orthorhombic iron disulphide, at 15 GPa | DFT-LDA | mean atomic volume 11.9 Å^3/atom; vs experimental value: FeS2 (Pnnm) at ambient pressure: volume 13.61 Å³/atom (diffraction)
Rb3VO8 (I-42m, No. 121) | r²SCAN | mean atomic volume 15.9 Å^3/atom
CuY (Pm-3m) | GGA-PBEsol | mean atomic volume 20.0 Å^3/atom
WMo (Cmmm) | PET-OMAD-S (machine-learned potential) | mean atomic volume 15.5 Å^3/atom
hcp elemental silver (P6_3/mmc, No. 194) | DFT-LDA | mean atomic volume 16.0 Å^3/atom; vs experimental value: volume 17.81 Å³/atom (diffraction)
In2AlP3 (P3m1, No. 156) | DFT-LDA | mean atomic volume 23.1 Å^3/atom
rutile SnO2 (P42/mnm), -1.5% biaxial strain in the (001) plane | PET-OMAD-S (machine-learned potential) | mean atomic volume 11.9 Å^3/atom; vs experimental value: unstrained SnO2 (P42/mnm): volume 11.91 Å³/atom (diffraction)
SiGe (Pmma) | PET-OMAD-S (machine-learned potential) | mean atomic volume 21.2 Å^3/atom